1. Sc2InAlN4 [P2/m, monoclinic], Pb_In, substituted fraction x = 1/4: PBE lattice constant a 5.433 Å, lattice constant b 3.200 Å, lattice constant c 5.541 Å, mean distance from the doped site to its 6 nearest neighbours 2.343 Å, change in volume per atom 1.732 %
2. Pb2WMoO8 [C2], In substituting for Pb (site 1 of 2), 1 in 4: r2SCAN calculated widest gap near the Fermi level 1.488 eV, calculated gap between filled and empty levels 0.538 eV
3. M-YNbO4: SevenNet-0 (machine-learned potential) energy of formation -3.13 eV per atom
4. TaNbO5 [Pm, monoclinic], F_O (next to 2 Ta), substituted fraction x = 1/20: r2SCAN+D3(BJ)-ATM (remark: doubtful: it includes the strain energy of another functional's geometry) substitution energy -0.61 eV
5. Ge3Si3N8 [C2, monoclinic]: PBEsol energy of formation -0.62 eV per atom
6. Cd2ZnTe3 [I-4m2, tetragonal], Mn_Zn, substituted fraction x = 1/5: PBE (remark: doubtful) substitution energy 0.40 eV
7. Rh, (110) facet, t_film = 5.3 Å: LDA (remark: doubtful: it includes the strain energy of another functional's geometry) surface energy 3.11 J/m²
8. ZnTe, (110) facet, t_film = 13.1 Å: r2SCAN+D4 ionization potential 5.40 eV [observed: ionisation energy = 5.76 eV ((110) face)]
9. SrAlGe [P-6m2, hexagonal], (11-20) facet, t_film = 6.5 Å: r2SCAN work function 3.62 eV
10. TlIn2P3 [P3m1, trigonal], (11-20) facet, t_film = 8.4 Å: r2SCAN ionization potential 5.34 eV
11. TiCrCl6 [R3, rhombohedral], sheet, 1L nanosheet: LDA net moment 0.50 μB per atom
12. Sn3Si2GeC6 [Cm, monoclinic]: PBE mean electronic relative permittivity 8.761